First-principles data

Nb2O5 [Pmmn], -1.2% biaxial strain in the (001) plane / SevenNet-l3i5 (machine-learned potential) / volume: 14.5 A^3/atom [measured: unstrained Nb2O5 (C2/c): volume = 11.91 Å³/atom (diffraction)]
Sc2InGaSe6 [P-3m1] / r²SCAN / volume: 26.1 A^3/atom
HfZr3Au6In6 [I-42m], (001) biaxial strain, ε = -2.4% / GGA-PBE / volume: 20.1 A^3/atom
Hf3ZrSe8 [C2/m] / PBE+D3(BJ) / volume: 24.2 A^3/atom
TaNb3P4 [C2], +1.5% biaxial strain in the (010) plane / GGA-PBEsol / volume: 15.8 A^3/atom
1T-TiSe2 / rev-vdW-DF2 / volume: 21.4 A^3/atom [measured: volume = 21.60 Å³/atom (diffraction)]
Si3CGe2 [P3m1], (0001) biaxial strain, ε = -3% / SevenNet-0 (machine-learned potential) / volume: 16.6 A^3/atom
Cd4MnSe5 [R3m], pressure: 2 GPa / MACE-MPA-0 (machine-learned potential) / volume: 28.1 A^3/atom
Ga2AlAs3 [Cm] / GFN1-xTB (tight binding) / volume: 23.2 A^3/atom
Ta3Nb3C2B4 [P-3m1] / MACE-MPA-0 (machine-learned potential) / volume: 11.9 A^3/atom
CoPtNi2 [P2/m] / SevenNet-0 (machine-learned potential) / volume: 12.3 A^3/atom
HfVSe4 [P2/m], (100) biaxial strain, ε = +0.75% / PBE+D3(BJ) / volume: 21.7 A^3/atom
MgTi2O4 spinel [Fd-3m], pressure: 10 GPa / SevenNet-l3i5 (machine-learned potential) / volume: 10.5 A^3/atom
Pt8GeSi7 [Pm], (100) biaxial strain, ε = -3% / SevenNet-0 (machine-learned potential) / volume: 15.6 A^3/atom
MoSeTe [R3m] / DFT-LDA / volume: 21.7 A^3/atom
Ta3Nb3As2P4 [Cm], (001) biaxial strain, ε = -2% / GGA-PBE / volume: 16.1 A^3/atom